DFT results

LiGe (I41/amd) was studied in PBE, where its density of states within about 0.4 eV of the Fermi level equals 0.214 states/eV per atom.

Within MACE-MPA-0 (machine-learned potential), a neutral fluorine vacancy in rhodium trifluoride (R3̄c) (32-atom supercell, Rh-rich conditions) is found to have a formation energy of 1.5 eV.

The (001) facet of Ag-Cu compound AgCu (C2/m) (thickness t = 8.6 Å) was studied in PBEsol, where its work function equals 4.6 eV.

A neutral selenium-on-sulfur antisite in WMoS₂Se₂ (P6̄m2) (24-atom supercell, elemental reference states) was studied in PET-OMat-S (machine-learned potential) (remark: doubtful: it includes the strain energy of another functional's geometry), where its formation energy equals 0.4 eV.

Mg₂CdHg₃S₆ (magnesium cadmium mercury sulfide) (Cm) was studied in PBEsol, where its hole mass (harmonic mean over directions) equals 0.216 m_e, its shear modulus (Hill average) equals 16.48 GPa, its Young's modulus (Hill average) equals 45.25 GPa, its highest zone-centre vibration of the computed cell equals 336.8 cm⁻¹, its energy of mixing from CdHgS2 and MgHgS2 in the R3m structure equals 0.425 meV/atom and its Poisson's ratio (Hill average) equals 0.373.

Within SevenNet-l3i5 (machine-learned potential), the Ag-Ni-Sn compound Ag₂NiSn (Pmn2₁) is found to have a lowest optical phonon at the zone centre (negative if imaginary) of 60.01 cm⁻¹.

The (010) facet of Ag-Zn compound Ag₃Zn (C2/m) (thickness t = 7.1 Å) was studied in PET-OMat-S (machine-learned potential), where its surface energy equals 0.9 J/m2.

the (001) HZO surface (P2₁) (thickness t = 5.2 Å) was studied in PBE0@PBE, where its ionization potential equals 6.2 eV.

Measurements on bulk PbTe (rock salt, Fm-3m) find a band gap of 0.19 eV (4 K, earlier experiment). Within r²SCAN+rVV10, the (110) surface of rock-salt PbTe (Fm-3m) (9.1 Å film) is found to have a computed band gap of 1.1 eV.

A neutral selenium vacancy in Cd₄S₃Se (Pmm2) (32-atom supercell, elemental reference states) was studied in AM05 (remark: doubtful: it includes the strain energy of another functional's geometry), where its formation energy equals 2.8 eV.

Ta₂Nb₃VN₆ (tantalum niobium vanadium nitride) (P3) was studied in MACE-MPA-0 (machine-learned potential), where its formation energy equals -0.9 eV/atom.

Within PBE, a thin film exposing the (100) face of hafnium oxide (~10 Å thick) is found to have an electron affinity of 2.9 eV.

Within r²SCAN+D3(BJ), the (112̄0) facet of LiCuS (lithium copper sulfide) (P6₃/mmc) (thickness t = 7.8 Å) is found to have an electron affinity of 3.1 eV.

Within PBEsol, Heusler Ni2MnSn (Fm-3m) is found to have a density of states within about 0.4 eV of the Fermi level of 0.660 states/eV per atom, a spin polarisation near the Fermi level of -29.15 % and a largest spin moment on one atom of 3.553 μB.

Within PBE, the (001) surface of HfSnSe4 (I41/a) (10.3 Å film) is found to have a density of states within about 0.2 eV of the Fermi level of 0.447 states/eV per atom.

The (110) facet of Fe-Ni compound Fe₂Ni (Cmme) (thickness t = 3.5 Å) was studied in PBEsol (remark: doubtful: the cell's symmetry or starting geometry may have kept it from a lower structure), where its work function equals 4.4 eV.

Within LDA, a sheet of ε-InSe (P-6m2) (1 layer) is found to have an ionization potential of 6.2 eV.

Ga2PSb (Pm) was studied in r2SCAN, where its formation energy equals -0.3 eV/atom.

the Ru-Ni-Al compound RuNiAl₂ (P4/mmm) was studied in r2SCAN, where its volume equals 13 Å³/atom.

Ga₁₂SbTe₈Se₃ (Cm) (dopants on nearby sites) was studied in r²SCAN+D3(BJ), where its computed widest gap near the Fermi level equals 0.227 eV and its computed gap between filled and empty levels equals 0.119 eV.

The (010) facet of PbSn₃O₈ (lead tin oxide) (Cmmm) (thickness t = 3.4 Å) was studied in PBEsol, where its work function equals 6.3 eV.

Experimentally, NiTe2 (P-3m1) has a formation enthalpy of -0.304 eV/atom (298 K). Within LDA, 1T-nickel ditelluride (remark: doubtful: it includes the strain energy of another functional's geometry) is found to have a formation energy of -0.3 eV/atom.

A neutral Mo vacancy (site 1 of 3) in NbMo3As4 (Pm) (under -1% of biaxial strain in the (001) plane (on the ordered crystal's own axes), 32-atom cell) was studied in PBEsol, where its density of states within about 0.4 eV of the Fermi level equals 0.515 states/eV per atom.

Within PBEsol, GaVC2 (P63mc) is found to have a lowest optical phonon at the zone centre (negative if imaginary) of 78.11 cm⁻¹.